Calculated properties

Formula & Space group & Theory & Result & measured \\
\hline
AgNaO2 & C2/m & r2SCAN meta-GGA & net moment 0.00 μB per atom & - \\
NaMgMn(PO4)2 & Cm & r2SCAN+U & net moment 0.00 μB per atom & - \\
LiNaSiO3 & P2_1 & r2SCAN meta-GGA & energy of formation -2.64 eV per atom & - \\
ZnRuSc & Cmcm & r2SCAN meta-GGA & net moment 0.08 μB per atom & - \\
Cr2MnNaO6 & C2/c & DFT (PBE) & energy of formation -1.81 eV per atom & - \\
BeRe3W2 & P6_3/mmc & r2SCAN meta-GGA & energy of formation 0.13 eV per atom & - \\
MoWCl4F2 & Cm & r2SCAN+rVV10 & volume 20.1 Å³ per atom & - \\
Co4YB & P6/mmm & DFT (PBE) & net moment 0.61 μB per atom & saturation moment per atom 0.47 μB (4.2 K, magnetization isotherms up to 9 T) \\